Within DFT-PBE, rhombohedral KLu3Au2O6 in R-3m is found to have a V/N of 15.9 Å³/atom.
Within r2SCAN+U, V(OH)Br in I41md is found to have a density of 3.99 g cm⁻³ and a signed distance to the hull of all other phases (positive above) of 80 meV per atom.
Within r2SCAN+rVV10, Mn2MoO6 in P42/mnm is found to have an E_f of -2.13 eV/atom.
Within DFT-PBE, Li3Al in P63/mmc is found to have an E_f of -0.06 eV/atom.
Within DFT-PBE, trigonal Y2O2(CN2) in P-3m1 is found to have an E_f of -2.17 eV/atom.
orthorhombic CeOsB2 in Pnma was studied in DFT-r2SCAN, where its E_f equals -0.57 eV/atom.
monoclinic LiYSiSe4 in P2_1 was studied in r2SCAN+rVV10, where its calculated band gap equals 2.46 eV.
rhombohedral Co3Sn2S2 in R-3m was studied in DFT-r2SCAN, where its B_0 equals 113 GPa.
orthorhombic CsSm2CuSe4 in Cmcm was studied in DFT-PBE, where its density equals 5.86 g cm⁻³ and its signed distance to the hull of all other phases (positive above) equals -9 meV per atom.
chalcopyrite LiGaTe2 in I-42d was studied in DFT-HSE06, where its calculated minimum direct energy gap equals 2.57 eV. Experiment gives LiGaTe2 (I-42d) a band gap of 2.41 eV.
The (100) surface plane of tetragonal Nb5Pd4P4 in I4/m was studied in DFT-r2SCAN, where its surface energy equals 1.73 J m-2.
Na2Pd3S4 in Immm was studied in DFT-HSE06, where its calculated minimum direct energy gap equals 1.90 eV.
Within DFT-HSE06, orthorhombic Na2AuBi in Cmcm is found to have a calculated minimum direct energy gap of 0.68 eV.
Within DFT-PBE, rhombohedral Gd3MoO6 in R-3 is found to have an E_f of -2.95 eV/atom.
Within DFT-PBEsol, monoclinic Ca2MoO4 in C2/m is found to have a bandwidth W of the frontier d states of 1.55 eV, a largest transfer integral within the frontier d-band manifold of 0.279 eV and a spread of the on-site energies of the frontier d orbitals of 0.31 eV.
Within r2SCAN+rVV10, tetragonal Li5AuBi2 in I-42d is found to have a density of 7.25 g cm⁻³, a cohesive energy E_c of 2.64 eV/atom and a density of states at the Fermi level of 0.004 per eV per atom.
triclinic Gd3AuO6 in P-1 was studied in DFT-PBE, where its net magnetization equals 0.00 μB per atom.
Within DFT-r2SCAN, NiMnO2(OH)2 in P21/c is found to have an E_f of -1.46 eV/atom.
monoclinic RbTlSbF5 in Cm was studied in r2SCAN+rVV10, where its E_f equals -2.56 eV/atom.
monoclinic Mn3In2O8 in C2/m was studied in r2SCAN+U, where its E_f equals -1.92 eV/atom.
Within DFT-r2SCAN, trigonal MgBe2O3 in P3m1 is found to have a V/N of 8.5 Å³/atom.
Within r2SCAN+rVV10, tetragonal Na3Fe5O8 in P-4 is found to have a density of 3.96 g cm⁻³, a signed distance to the hull of all other phases (positive above) of 69 meV per atom and a cohesive energy E_c of 4.83 eV/atom.
Within r2SCAN+rVV10, monoclinic SrZrGeO5 in C2/c is found to have a rigidity modulus of 37 GPa and an E of 101 GPa.
monoclinic Na4EuSi2Se6 in C2 was studied in DFT-PBE, where its largest local moment equals 6.84 Bohr magnetons, its saturation magnetization equals 0.24 T and its ferromagnetic stabilization energy relative to the lowest competing magnetic order equals 0.0 meV per magnetic atom.